CuS2 (Pa-3): theory against experiment

Volume
- calculated, DFT-PBE: 16.44 Å³/atom
- calculated, DFT-r2SCAN: 16.13 Å³/atom
- calculated, PET-OMat-S (machine-learned potential): 16.35 Å³/atom
- calculated, r²SCAN+rVV10: 15.9 Å³/atom
- calculated, DFT-PBEsol: 15.51 Å³/atom
- calculated, DFT (LDA): 15.09 Å³/atom
- calculated, SevenNet-l3i5 (machine-learned potential): 16.3 Å³/atom
- calculated, PET-OMAD-S (machine-learned potential): 15.48 Å³/atom
- measured: 16.17 Å³/atom (diffraction)

Superconducting temperature
- calculated, isotropic Eliashberg theory in r²SCAN: 1.5 K
- calculated, isotropic Eliashberg theory in PBEsol: 1.2 K
- calculated, anisotropic Eliashberg theory in r²SCAN: 1.6 K
- calculated, anisotropic Eliashberg theory in PBEsol: 1.3 K
- measured: 1.5 K (by resistivity and heat capacity, on a single crystal)
- measured: 1.53 K
- measured: 1.51 K (pyrite)

Debye temperature
- calculated, DFT-PBEsol: 398.6 K
- calculated, PET-OMAD-S (machine-learned potential): 343.8 K
- calculated, DFT-r2SCAN: 383 K
- measured: 388 K (calorimetric, low-temperature specific heat)

Lattice constant a
- calculated, DFT (LDA): 5.657 Å
- calculated, DFT-PBE: 5.821 Å
- calculated, DFT-PBEsol: 5.72 Å
- calculated, DFT-r2SCAN: 5.784 Å
- measured: 5.79 Å (pyrite)
- measured: 5.789 Å (diffraction)

Electron-phonon coupling
- calculated, linear response in PBEsol: 0.49
- calculated, linear response in r²SCAN: 0.51
- measured: 0.47 (by McMillan's formula, from Tc and the Debye temperature)

Density
- calculated, DFT-PBE: 4.298 g/cm³
- calculated, DFT-r2SCAN: 4.38 g/cm³
- calculated, DFT-PBEsol: 4.556 g/cm³
- calculated, r²SCAN+rVV10: 4.44 g/cm³
- calculated, DFT (LDA): 4.683 g/cm³
- measured: 4.24 g/cm³ (pyrite type)

Highest zone-center phonon (calculated without LO-TO splitting)
- calculated, DFT-PBEsol: 507.2 cm⁻¹
- calculated, PET-OMAD-S (machine-learned potential): 510.7 cm⁻¹
- measured: 512 cm⁻¹ (powder, Raman scattering in a diamond anvil cell)

Band gap
- calculated, revTPSS: 0.00 eV
- calculated, r²SCAN+D4: 0.00 eV
- calculated, vdW-DF-cx: 0.00 eV
- calculated, PBE+D3: 0.00 eV
- calculated, r²SCAN+rVV10: 0.00 eV
- calculated, DFT-PBEsol: 0.00 eV
- calculated, r²SCAN+D3(BJ): 0.00 eV
- calculated, DFT-r2SCAN: 0.00 eV
- calculated, DFT (LDA): 0.00 eV
- calculated, DFT-PBE: 0.00 eV
- calculated, rSCAN: 0.00 eV
- calculated, DFT-HSE06: 0.00 eV
- measured: 0 eV (a metal, no gap)

Bulk modulus
- calculated, r²SCAN+rVV10: 92 GPa
- calculated, PET-OMAD-S (machine-learned potential): 92.13 GPa
- calculated, DFT-r2SCAN: 87 GPa
- calculated, the RPA on the bulk modulus (on r²SCAN's orbitals): 85 GPa
- calculated, DFT-PBE: 77 GPa
- calculated, DFT-PBEsol: 93.74 GPa
- measured: 99 GPa (powder, synchrotron X-ray diffraction in a diamond anvil cell to 29.6 GPa)